Crystal	Symmetry	System	Theory	Remark	Result	measured
KHI2	I4/mcm	+1.5% biaxial strain in the (001) plane	DFT (PBEsol)	-	energy relative to the unstrained cell 1.306 meV/atom; mean in-plane stress, positive in tension 0.406 GPa	-
Pt2Si	Fm-3m	-	r2SCAN+rVV10	-	formation energy -0.7 eV per atom	Pt2Si (I4/mmm): formation enthalpy -213.4 kJ/mol
hcp Al	P63/mmc	+0.8% uniaxial strain along [0001]	EAM (force field)	-	volume 17 Å³ per atom	unstrained Al (Fm-3m): volume 16.41 Å³/atom (diffraction)
AuCdAlTe3	Cm	-	MACE-MPA-0 (machine-learned potential)	-	formation energy -0.4 eV per atom	-
ZrMg2Ga	I4/mmm	-	r2SCAN meta-GGA	-	formation energy -0.1 eV per atom	-
Fe2P2O7	C2/m	-	PBEsol+SOC	-	largest spin moment on one atom 3.609 μB; largest orbital moment on one atom, in size 0.038 μB	-
HgBi2F8	C2/m	-	DFT (PBEsol)	-	lowest optical phonon at the zone centre (negative if imaginary) 54.91 cm⁻¹	-
B2 FeV	-	biaxially strained by -3% in the (001) plane, cell otherwise fixed	r2SCAN+SOC	doubtful	calculated band gap 0.0 eV	-
Th4N4BrF3	I4mm	-	r2SCAN+SOC	doubtful	hole mass (harmonic mean over directions) 1.204 m_e	-
NbTa2Mo	Fm-3m	-	r2SCAN meta-GGA	-	formation energy -0.1 eV per atom	-
Ga3AlN3As	R3m	fixed Ga3AlN3P cell	HSE06 hybrid DFT	-	calculated smallest direct gap 0.402 eV	-
Pb7STe6	R-3m	-	r2SCAN meta-GGA	-	formation energy -0.5 eV per atom	-
Ta4CrRu3N4	I4mm	-	DFT (PBEsol)	-	density of states within about 0.4 eV of the Fermi level 0.732 states/eV per atom; shear modulus (Hill average) 163.8 GPa; Young's modulus (Hill average) 420.3 GPa; highest zone-centre vibration of the computed cell 650.4 cm⁻¹; energy of mixing from TaCrN and TaRuN in the P4/nmm structure 20.79 meV/atom; Poisson's ratio (Hill average) 0.283	-
Ta3TiV2C6	P3m1	-	r2SCAN meta-GGA	-	lattice constant a 3.080 Å; lattice constant c 14.97 Å; density 10.32 g/cm³; mean distance to the nearest neighbour 2.164 Å	-
Li2MgPbSe3S	P1	-	B3LYP	-	calculated smallest direct gap 2.140 eV	-
YAgAl	P-62m	-	r2SCAN meta-GGA	-	density 5.827 g/cm³; mean distance to the nearest neighbour 2.837 Å; lattice constant a 7.239 Å; lattice constant c 4.215 Å; mean distance from the Ag site to its first shell of neighbours 2.901 Å	-
α-ThSi2-type LaGe2	-	-	HSEsol	-	density of states within about 0.2 eV of the Fermi level 0.285 states/eV per atom	-
Bi2O2Te	I4/mmm	uniaxially strained by +3% along [001]	r2SCAN meta-GGA	-	lowest optical phonon at the zone centre (negative if imaginary) 13.15 cm⁻¹	-
MoGe2	P6_222	-	CHGNet 0.3.0 (machine-learned potential)	without LO-TO splitting	highest zone-center phonon 231 cm⁻¹	-
V3Cu	Cmmm	-	DFT (PBEsol)	-	lowest optical phonon at the zone centre (negative if imaginary) 94.46 cm⁻¹	-
Ba3SSe2	P-3m1	-	r2SCAN meta-GGA	-	density 4.700 g/cm³; mean distance to the nearest neighbour 3.273 Å; lattice constant a 4.645 Å; lattice constant c 11.38 Å; mean distance from the Ba site to its 6 nearest neighbours 3.285 Å	-
PbO2	Fm-3m	-	MS1	-	volume 13 Å³ per atom	PbO2 (P42/mnm): volume 13.87 Å³/atom (diffraction)
Ca2Zn3Se3TeS	Cm	-	DFT (PBEsol)	-	formation energy -1.0 eV per atom	-
alpha-Ti	P6_3/mmc	uniaxially strained by -1% along [11-20]	DFT (PBEsol)	-	density of states within about 0.2 eV of the Fermi level 1.132 states/eV per atom; mean Fermi velocity 2.693 10⁵ m/s; energy relative to the unstrained cell 0.827 meV/atom; uniaxial stress, positive in tension -1.409 GPa	-